AsCo2Cu2Sb (space group P4mm), neutral arsenic-site vacancy, vs. pure elements, 24 atoms/cell
functional: PET-OMat-S (machine-learned potential)
formation energy: 2.82 eV

Pb5SSe4 (space group Immm)
functional: PBE
remark: doubtful
mean electron effective mass: 0.14 m_e

4H-tin diselenide (space group P63mc), free-standing 2D crystal, 3-layer-thick film
functional: HSE06
computed band gap: 1.11 eV
experiment: bulk SnSe2 (phase not stated): band gap = 1.0 eV (single crystal, indirect, forbidden transitions, optical absorption)

PdS2Se4Ta2, free-standing 2D crystal
functional: HSE06
remark: doubtful
work function: 5.39 eV

3C-SiC (space group F-43m), (110) surface, 6.2 Å film, hydrogen-capped
functional: PBE0@PBE
computed band gap: 4.10 eV
experiment: bulk SiC (3C, F-43m): band gap = 2.42 eV (indirect, cryogenic temperature)

O6Sr2TiZr (100) (space group I4/m), 11.4 Å slab
functional: PET-OMat-S (machine-learned potential)
surface energy: 0.90 J/m2

As4Ga3In3Sb2 (space group Cm)
functional: r2SCAN
shortest distance between two atoms: 2.474 Å

C4HfNb2Ta (space group Cmmm)
functional: LDA
density of states within about 0.4 eV of the Fermi level: 0.324 states/eV per atom

Cd3CoS4 (space group Amm2)
functional: PBE
net magnetic moment: 0.38 μB/atom

FeB-type hafnium monosilicide, neutral hafnium self-interstitial, 32-atom supercell, Hf-rich conditions
functional: r2SCAN
remark: doubtful
formation energy: 7.23 eV

Mo4SSe5Te2, free-standing 2D crystal
functional: PBEsol
energy of mixing from Mo2S3Te and Mo2Se3Te as such sheets: 1.403 meV/atom

Cu4Si2Zr3 (space group P31m)
functional: PBE
density of states within about 0.4 eV of the Fermi level: 0.413 states/eV per atom

NbSTe (space group R3m), free-standing 2D crystal, 2-layer-thick film
functional: PBE+D3(BJ)
remark: doubtful: the k-mesh, or the interpolation on it, may be too coarse
density of states within about 0.2 eV of the Fermi level: 1.084 states/eV per atom

α-GeSe (space group Pnma), sheet, 3 layers
functional: rVV10
remark: doubtful: the k-points may have missed a band edge, or a crossing of bands
computed band gap: 1.01 eV
experiment: GeSe (Pnma): band gap = 1.26 eV (nanostructure, 4 layers, diffuse reflectance)

As2Cd2Eu (space group P-3m1)
functional: PBE
net magnetic moment: 1.39 μB/atom
experiment: saturation moment per atom = 1.4 μB (trigonal layered, 4 K, magnetometry)

tin dioxide (SnO2) (space group P3121), (0001) facet, 8.5 Å slab
functional: HSE06@PBE
computed band gap: 3.31 eV
experiment: bulk SnO2 (P42/mnm): band gap = 3.5 eV (approximate)

Al3As2Sb (space group P3m1), substitutional beryllium impurity at the aluminum site (next to 4 As), Be doping level: 16.7%
functional: PBE
lattice constant a: 4.075 Å
lattice constant c: 10.25 Å
mean distance from the doped site to its 4 nearest neighbours: 2.382 Å
change in volume per atom: -4.406 %

Cd2TiSnO6 (space group R3)
functional: PBEsol
density: 6.506 g/cm³
mean distance to the nearest neighbour: 2.025 Å
lattice constant a: 5.380 Å
lattice constant c: 14.88 Å
mean distance from Sn to its 6 nearest neighbours: 2.084 Å
mean distance from Ti to its 6 nearest neighbours: 1.989 Å

CGe2Si (space group P3m1), substitutional aluminum impurity at the silicon site (next to 4 C), sublattice concentration 1/8
functional: LDA
density of states within about 0.4 eV of the Fermi level: 0.138 states/eV per atom

BaMg2Tl (space group Fm-3m)
functional: PET-OMat-S (machine-learned potential)
bulk modulus: 22 GPa

antimony phosphate (SbPO4) (space group P21/m), free-standing 2D crystal, layer count 1
functional: PBE+D3(BJ)
ionization energy: 6.70 eV

zincblende boron antimonide, neutral antimony-site vacancy, 32-atom supercell
functional: r2SCAN
net spin moment of the cell: 1 μB
largest spin moment on one atom: 0.128 μB

orthorhombic palladium monosilicide (100), 8.4 Å slab
functional: PBE
density of states within about 0.2 eV of the Fermi level: 0.377 states/eV per atom

tetradymite-type Sb2SeTe2, free-standing 2D crystal, layer count 1
functional: PBE+D3(BJ)
ionization energy: 4.88 eV

HfTiNbN3 (space group C2), As substituting for N (site 2 of 3), 1 in 15
functional: revPBE
density of states within about 0.4 eV of the Fermi level: 0.381 states/eV per atom

Si2Sn (101) (space group I41/amd), H-capped slab of thickness 12.0 Å
functional: PBE0
computed smallest direct gap: 1.950 eV

Na2Cd3S4 (space group P-43m), neutral Na vacancy (site 1 of 2), 36-atom cell, from the pure elements
functional: PET-MAD-S 1.6 (machine-learned potential)
formation energy: 2.16 eV

LiGdOS (space group P4/nmm), Zn substituting for Li, under -0.5% of biaxial strain in the (001) plane (on the ordered crystal's own axes), 25% Zn
functional: PBE
computed widest gap near the Fermi level: 2.780 eV
computed gap between filled and empty levels: 0.000 eV

ordered Sn0.5Ge0.5 (space group F-43m)
functional: PET-OMat-S (machine-learned potential)
volume: 30.0 Å³/atom

ordered In0.5Ga1.5S3 (space group R3)
functional: PBE
lattice constant a: 6.325 Å
lattice constant c: 17.08 Å

AuGa2 (space group Fm-3m)
functional: PBEsol
remark: doubtful
density of states within about 0.4 eV of the Fermi level: 0.285 states/eV per atom

ordered Ta0.4Nb0.6N (010) (space group Amm2), 7.4 Å slab
functional: PBE
surface energy: 3.04 J/m2